With GGA-PBEsol, we obtain for tetragonal ZrSiC2 (P-4m2) (remark: without LO-TO splitting) a highest optical phonon frequency at Γ of 722 1/cm.
Calculations on tetragonal ZnCdPb2O4 (P4mm) with r2SCAN+rVV10 yield an electron effective mass of 0.39 mₑ.
Calculations on trigonal Ti4Mo2CN (P-3m1) with PET-MAD-S 1.6 (machine-learned potential) yield a lowest zone-center optical phonon frequency (negative if imaginary) of -48.18 1/cm.
Calculations on a 2D sheet of Mo4S6TeSe with GGA-PBE (remark: doubtful) yield an electron affinity of 4.34 eV.
Calculations on cubic Ac2ZnSn (Fm-3m) with LDA yield a V/N of 29.9 Å³ per atom.
With GGA-PBE, we obtain for WMn3O8 (C2/m) (remark: doubtful) an a-axis lattice constant of 9.305 Å, a c-axis lattice parameter of 4.677 Å and a β (conventional cell) of 92.97 degrees.
With GGA-PBEsol, we obtain for Mo6NiTe8 (R-3) (on the lattice of Mo6NiSe8) a density of electronic states g(E) within roughly 0.4 eV on either side of the Fermi level of 0.547 states/eV per atom.
Calculations on orthorhombic CuInSn2O6 (Pmm2) (-1.2% [001] uniaxial strain) with GGA-PBEsol yield a maximum distance from Sn to its first-shell neighbors of 2.103 Å and a mean transverse strain ε_trans of 0.182 %.
Calculations on a 2D sheet of GeBi2STe3 (+1.5% in-plane uniaxial strain perpendicular to the shortest lattice vector) with LDA yield a mean NN distance of 2.885 Å, a thickness between the outermost atoms of 10.45 Å, a distance from germanium to the closest atom in its first coordination shell of 2.777 Å, a maximum distance from Ge to its first-shell neighbors of 3.001 Å and a transverse in-plane strain ε_trans of -0.359 %.
Calculations on tetragonal Co2Ni (P4/nmm) with GGA-PBEsol yield a total magnetic moment per atom of 1.32 Bohr magnetons per atom.
As measured, ReSTe (F-43m) at ambient pressure has a volume of 21.11 Å³/atom (296 K, diffraction). With PBE+D3(BJ), we obtain for ReSTe (P-6m2) (at 4 GPa) a V/N of 18.8 Å³ per atom.
Calculations on monoclinic TaMo3S6Se2 (Pm) with optB86b-vdW (remark: doubtful: it includes the strain energy of another functional's geometry) yield a ΔH_f of -0.99 eV atom⁻¹.